[DFT-PBEsol] orthorhombic Ru₂Zn₃Y [Cmmm]: elastic Debye temperature θD = 345.7 K
[PET-OMAD-S (machine-learned potential)] tetragonal BaMoO₄ (barium molybdate(VI)) [I4₁/amd]: elastic Debye temperature θD = 217.6 K; vs observed: BaMoO4 (I41/a): Debye temperature 295 K (calorimetric, relaxation calorimetry at very low temperatures)